Computed values

Q: What does HSEsol give for indium phosphide (InP)?
A: The TO(Γ) frequency is 308 cm-1.
In experiments on it, the zone-centre TO phonon is 303.7 cm⁻¹ (bulk reference value).

Q: What does revPBE+D3 give for cubic potassium manganese fluoride?
A: The second-order elastic constant C33 is 97.6 GPa, the second-order elastic constant C44 is 23.6 GPa and the second-order elastic constant C66 is 23.6 GPa.
In experiments on it, the C44 is 27.27 GPa (perovskite, 293 K, sound velocity).

Task: estimate the rev-vdW-DF2 result for hexagonal copper(II) selenide.
Answer: calculated band gap E_g 0.00 eV

Task: estimate the LDA, Reuss's bound, as under hydrostatic pressure result for crednerite CuMnO2.
Answer: incompressibility 194 GPa
When it is measured, the bulk modulus is 116 GPa (monoclinic distorted delafossite, powder, synchrotron XRD in diamond anvil cell).

Q: What does HSEsol give for zinc arsenide (Zn3As2) (P42/nmc, tetragonal)?
A: The E_form is -0.22 eV atom⁻¹.
In experiments on it, the formation enthalpy is -136 kJ/mol.

Q: What does LAK give for rhombohedral germanium telluride?
A: The unit-cell edge length a is 4.195 Å and the unit cell dimension c is 12.924 Å.
Experimentally, it has a = 4.16, c = 10.677 Å (powder XRD).

Q: What does PBE+D3 give for CaTe2O5 (P21/c, monoclinic) (remark: of the electrons alone, at long wavelengths)?
A: The refractive index is 1.98 and the refractive index anisotropy (Δn) is 0.187.

Task: estimate the rev-vdW-DF2 result for cubic perovskite potassium zinc fluoride.
Answer: incompressibility 77 GPa
When it is measured, the bulk modulus is 77.6 GPa (from measured elastic constants).

Q: What does mBJ give for Na3Sn2ClF6 (R-3c, rhombohedral) (geometry optimized with r2SCAN)?
A: The calculated smallest direct band-gap energy E_g,dir is 4.45 eV.

Q: What does r²SCAN+D3 give for wurtzite-stannite Cu2MgSiS4?
A: The unit-cell edge length a is 7.502 Å, the lattice parameter b is 6.364 Å and the unit cell dimension c is 6.138 Å.
Experiment gives Cu2MgSiS4 (Pmn21) a = 7.563, b = 6.448, c = 6.179 Å (single crystal, single-crystal X-ray diffraction, on the paper's own axes).

Q: What does HSE give for t-sodium thioantimonate?
A: The highest zone-centre mode frequency (LO/TO splitting included) is 412 cm-1.

Task: estimate the r²SCANh result for Fe3Al2Si4 (Cmcm).
Answer: local spin moment on Fe 0.00 μB

Task: estimate the revPBE+D3 result for BaNd2Ti3O10 (P21/m, monoclinic).
Answer: atomic volume 13.1 Å³ per atom
In the lab, it shows a volume of 12.99 Å³/atom (diffraction).

Q: What does r²SCAN+D4 give for ammonium chloride (NH4Cl) (P-43m, cubic)?
A: The second-order elastic constant C33 is 48.8 GPa, the second-order elastic constant C44 is 14.6 GPa and the second-order elastic constant C66 is 14.6 GPa.

Q: What does r²SCAN give for spinel CdCr2O4 (Fd-3m)?
A: The local spin moment on Cr is 2.45 μB.

Task: estimate the optB86b-vdW result for xenotime terbium phosphate.
Answer: incompressibility 149 GPa

Q: What does rev-vdW-DF2 give for chalcopyrite silver indium sulfide?
A: The E_form is -0.44 eV atom⁻¹.

Q: What does GGA-PBEsol give for zircon-type yttrium chromate(V)?
A: The second-order elastic constant C33 is 311 GPa, the second-order elastic constant C44 is 45.8 GPa and the second-order elastic constant C66 is 14.4 GPa.

Task: estimate the HSE06+D3 result for fcc Ir (Fm-3m).
Answer: Debye temperature θ_D 486 K
Experiment gives it a Debye temperature of 425 K (fcc, 0 K).

Q: What does MS2 give for CaFe4Sb12 (Im-3, cubic)?
A: The atomic volume is 22.4 Å³ per atom.

Task: estimate the r²SCAN+D4 result for CuHg(SeO3)2 (P21/c, monoclinic) (remark: in its own antiferromagnetic order).
Answer: net magnetization 0.00 μ_B/atom

Task: estimate the QSGW with the vertex result for rock-salt SrS (Fm-3m) (on the r2SCAN+rVV10 structure).
Answer: calculated band gap E_g 4.52 eV
In the lab, SrS (Fm-3m) shows a band gap of 4.1 eV.

Task: estimate the r²SCAN+rVV10, corrected for spin-orbit coupling result for aluminum tungstate (Al2W3O12) (Pbcn, orthorhombic).
Answer: calculated smallest direct band-gap energy E_g,dir 5.05 eV

Task: estimate the r²SCAN0 result for chalcopyrite cadmium silicon arsenide.
Answer: atomic volume 23.6 Å³ per atom

Q: What does AM05 give for beta-HfB2O5?
A: The calculated band gap E_g is 4.46 eV.

Task: estimate the HSE06, corrected for spin-orbit coupling result for arsenic triiodide (AsI3) (R-3, rhombohedral).
Answer: E_form -0.21 eV atom⁻¹
In experiments on AsI3 (R-3), the formation enthalpy is -14 kcal/mol, or -0.152 eV/atom.

Task: estimate the PET-OMATPES (a learned potential that was trained on r²SCAN), at its own relaxed structure and not DFT's result for gold monoselenide (AuSe) (C2/m, monoclinic).
Answer: atomic volume 24.8 Å³ per atom
When it is measured, the volume is 23.02 Å³/atom (diffraction).

Task: estimate the PBE0 result for CeRh3 (Pm-3m, cubic).
Answer: atomic volume 16.1 Å³ per atom
When it is measured, the volume is 16.28 Å³/atom (diffraction).

Task: estimate the rev-vdW-DF2 result for lithium fluoride (LiF).
Answer: atomic volume 8.2 Å³ per atom
As measured, it has a volume of 8.17 Å³/atom (diffraction).

Q: What does GGA-PBEsol give for C15 CaAl2 (Fd-3m, cubic)?
A: The unit-cell edge length a is 7.933 Å.
Experiment gives it a = 8.038 Å (Cu2Mg type).

Q: What does BLYP give for BeAl2O4 (Pnma)?
A: The unit-cell edge length a is 9.563 Å, the lattice parameter b is 5.562 Å and the unit cell dimension c is 4.483 Å.
Experimentally, BeAl2O4 (Pnma) has a = 9.415, b = 5.481, c = 4.428 Å (diffraction, on the paper's own axes).

Q: What does MS2 give for Cs2Hg3S4 (Ibam, orthorhombic)?
A: The unit-cell edge length a is 6.294 Å, the lattice parameter b is 11.760 Å and the unit cell dimension c is 14.543 Å.
When it is measured, a = 6.278, b = 11.601, c = 14.431 Å (293 K, diffraction, on the paper's own axes).